Calculated properties

Compound, Space group, System, observed, Theory, Remark, Result
Bi₄SeS₃Te₂, Pm, -, -, r2SCAN+D3(BJ), -, ΔEf -0.35 eV atom⁻¹
niobium(II) oxide, P4/nmm, -, NbO (Pm-3m): volume 12.44 Å³/atom (diffraction), HSE06, -, atomic volume 11.5 A^3/atom
ordered Mg₀.₆Hg₀.₄Se, R3m, -, -, PET-OMAD-S (machine-learned potential), -, K0 48 GPa
Cu2InAlTe4, I-4, -, -, r2SCAN, -, ρ 5.610 g/cm^3; average distance from each atom to its closest neighbor 2.619 Å; unit cell dimension a 6.137 Å; unit-cell edge length c 12.25 Å; mean Cu-site bond distance (CN = 4) 2.587 Å
ScInO, R3̄m, -, -, r2SCAN, -, atomic volume 17.6 A^3/atom
Y₄GaSi₃, Cm, -, -, HSE06, without LO-TO splitting, highest phonon wavenumber at q = 0 (without LO–TO splitting) 332 cm^-1
TiCu₃S₄, P4̄3m, -, -, HSE12s+SOC, -, calculated band gap 0.00 eV
Cu₄PtAl₅, P4/mmm, -, -, MACE-MPA-0 (machine-learned potential), -, minimum optical phonon frequency ω_min at the Γ point (imaginary modes negative) 61.65 cm^-1
Li₅BiF₈, C2/m, -, -, r2SCAN, -, minimum optical phonon frequency ω_min at the Γ point (imaginary modes negative) -105.3 cm^-1; average electronic part of the relative permittivity 2.269; zero-frequency electronic refractive index (directional average) 1.506
CdZn4S3Te2, R3m, at 2 GPa, -, PBEsol, without LO-TO splitting, highest phonon wavenumber at q = 0 (without LO–TO splitting) 342 cm^-1
RbNaMgO2, C2/c, -1.5% biaxial strain in the (001) plane, -, PBEsol, -, εs 12.1
ZrNiCuAl, P6̄m2, -, -, EAM (force field), -, atomic volume 15.5 A^3/atom